First-principles data

RPBE gives Al2RhTa (P4/mmm, #123) an atomic volume of 15.6 Å³ per atom.
As measured, AlLiGeO4 (R-3) has a volume of 11.98 Å³/atom (diffraction). PET-MAD-S 1.6 (machine-learned potential) predicts that AlLiGeO4 (I-4, #82) has an atomic volume of 12.1 Å³ per atom.
In experiments on CoTi2 (Fd-3m), the volume is 12.70 Å³/atom (diffraction). GGA-PBE gives CoTi2 (Fm-3m) an atomic volume of 16.3 Å³ per atom.
In the lab, Pt2Y (Fd-3m) shows a volume of 18.22 Å³/atom (diffraction). SevenNet-0 (machine-learned potential) predicts that Pt2Y (Fd-3m, #227) has an atomic volume of 19.1 Å³ per atom.
Experimentally, unstrained SiO2 (P3121) has a volume of 12.62 Å³/atom (diffraction). non-SCC DFTB (tight binding) predicts that beta-cristobalite silica (I-42d, #122) (+2.25% equibiaxial strain in (001)) has an atomic volume of 14.6 Å³ per atom.
PET-OMat-S (machine-learned potential) predicts that PtIrMoW (Pmm2, #25) has an atomic volume of 15.2 Å³ per atom.
PET-OMat-S (machine-learned potential) gives L12 Al3Lu an atomic volume of 18.6 Å³ per atom.
As measured, Li (P63/mmc) has a volume of 21.34 Å³/atom (78 K, diffraction). GGA-PBEsol gives hexagonal close-packed lithium an atomic volume of 20.0 Å³ per atom.